According to PET-OMat-S (machine-learned potential), InBN2 (R-3m, No. 166) has a formation energy per atom of 0.88 eV/atom.

According to DFT (PBE), ordered ZnS0.8Se0.2 (R3m, No. 160) (-2.25% uniaxial strain along [11-20]) has an electron effective mass of 0.15 m_0.

At the MACE-MPA-0 (machine-learned potential) level, Pd5Pt3Ge8 (Pm, No. 6) (+0.5% biaxial strain in the (100) plane) shows an atomic volume of 16.7 Å^3/atom.

At the PET-MAD-S 1.6 (machine-learned potential) level, ordered Sn0.5Si0.25Ge0.25O2 (P1, No. 1) (+0.8% biaxial strain in the (010) plane) shows an atomic volume of 18.1 Å^3/atom.

At the MACE-MPA-0 (machine-learned potential) level, Nb3WSTe7 (Pm, No. 6) (remark: doubtful: it includes the strain energy of another functional's geometry) shows a formation energy per atom of -0.42 eV/atom.

According to MACE-MPA-0 (machine-learned potential), TaSbO5 (P2/m) has a formation energy per atom of -2.20 eV/atom.

Experiment gives GdB6 (Pm-3m) a bulk modulus of 190 GPa (single crystal, 298 K, X-ray compression). At the r2SCAN meta-GGA level, GdB6 (Pm-3m, No. 221) shows a bulk modulus K of 179 GPa.

At the DFT (PBEsol) level, Ga2AgLiO4 (P3m1, No. 156) (+1.2% uniaxial strain along [0001]) shows an E(ε) − E(0) of 0.550 meV atom⁻¹ and a longitudinal stress in uniaxial tension (+) or compression (−) of 1.437 GPa.

Measurements on PdHfSi (Pnma) find a = 6.57, b = 3.874, c = 7.565 Å (diffraction, on the paper's own axes). According to DFT (PBEsol), PdHfSi (Pnma, No. 62) has a calculated density of 11.01 g cm⁻³, an avg. NN distance r_NN of 2.548 Å, a lattice parameter a of 6.523 Å, a lattice parameter b of 3.849 Å, a c-axis length of 7.521 Å and a mean Pd-site bond distance (CN = 6) of 2.603 Å.

According to MACE-MPA-0 (machine-learned potential), Hg3CdMg2O6 (R3, No. 146) has a bulk modulus K of 84 GPa.

At the PET-OMat-S+D3(BJ) (machine-learned potential) level, GeSn2N4 (Pm, No. 6) (remark: without LO-TO splitting) shows a highest Γ-point phonon frequency of 813 cm-1.

When La2O3 (C-form, Ia-3) is measured, the optical gap is 5.6 eV (film, onset of strong absorption, UV absorption edge). According to DFT (PBE), hexagonal La2O3 (P-3m1, No. 164) has a calculated min. direct gap of 3.979 eV.

According to r2SCAN meta-GGA, ordered AlP0.25As0.75 (Pmm2, No. 25) (remark: doubtful) has a harmonic mean of the directional hole effective masses of 0.322 m_0.

At the DFT (PBE) level, MgZn2Se3 (Imm2) shows a calculated bandgap of 1.74 eV.

According to DFT-LDA, ordered Al0.5In0.5N (Cm, No. 8) has a harmonic mean of the directional hole effective masses of 0.402 m_0.

At the DFT (PBE) level, Li6NBr3 (I4/m, No. 87) (-4.5% uniaxial strain along [100]) shows an electron effective mass of 0.35 m_0.

In experiments on Sn (I41/amd), the highest zone-centre phonon is 132.5 cm⁻¹ (β-Sn, Γ5 mode, neutron scattering). According to rev-vdW-DF2, white tin (Sn) (remark: without LO-TO splitting) has a highest Γ-point phonon frequency of 113 cm-1.

According to DFT (PBE), Pd2Si (P6_3/mmc, No. 194) (on the lattice of Ni2Si) has an electronic density of states near the Fermi level (within about 0.2 eV) of 0.305 states/eV per atom.

At the DFT (PBEsol) level, VTaSe5 (I4mm, No. 107) (at 4.5 GPa) shows a relative change in volume ΔV/V_0 of -11.26 %.

According to DFT (PBE), rhombohedral KIO3 (started as R3m) has a structural energy difference relative to the P1 form of 5.61 meV atom⁻¹.

At the MACE-MPA-0 (machine-learned potential) level, ordered Ba0.5Sr0.5TaO3 (P4/mmm, No. 123) shows a softest optical mode frequency at q = 0 (negative if unstable) of 60.64 cm-1.

According to CHGNet 0.3.0+D3(BJ) (machine-learned potential), ordered Cd0.8Zn0.2Te (Imm2, No. 44) (-4.5% biaxial strain in the (001) plane) has an atomic volume of 32.9 Å^3/atom.

At the DFT-LDA level, AlNaSi (P4/nmm, No. 129) shows an electronic density of states near the Fermi level (within about 0.2 eV) of 0.144 states/eV per atom.

When Nb (Im-3m) is measured, the volume is 17.98 Å³/atom (diffraction). At the r2SCAN meta-GGA level, Nb shows an atomic volume of 17.9 Å^3/atom.

At the r2SCAN meta-GGA level, La3AlO6 (Pm) shows a calculated min. direct gap of 3.479 eV.

At the DFT (PBE) level, Zn3SeTe2 (I4/mmm) (remark: doubtful: it includes the strain energy of another functional's geometry) shows a formation energy per atom of -0.22 eV/atom.

At the DFT (PBEsol) level, Mo3C2 (P6_3/mmc, No. 194) (at 8 GPa) shows an electronic density of states near the Fermi level (within about 0.2 eV) of 0.569 states/eV per atom.

At the GFN1-xTB (tight binding) level, Ti5SiN8 (F-43m, No. 216) (+2% biaxial strain in the (001) plane, other dimensions held) shows an E(ε) − E(0) of 9.782 meV atom⁻¹ and an average in-plane stress (σ_xx + σ_yy)/2 (tensile > 0) of 8.094 GPa.

At the PET-MAD-S 1.6 (machine-learned potential) level, GaSn (P63/mmc) shows an atomic volume of 24.1 Å^3/atom.

At the MACE-MPA-0 (machine-learned potential) level, MgCdCo2O4 (Pm) (remark: without LO-TO splitting) shows a highest Γ-point phonon frequency of 524 cm-1.

According to MACE-MPA-0 (machine-learned potential), GeHf2O6 (C2, No. 5) (remark: without LO-TO splitting) has a highest Γ-point phonon frequency of 855 cm-1.

According to PBE+U, Ti3SrBa2O9 (Cmmm, No. 65) (remark: doubtful) has a harmonic mean of the directional hole effective masses of 1.116 m_0.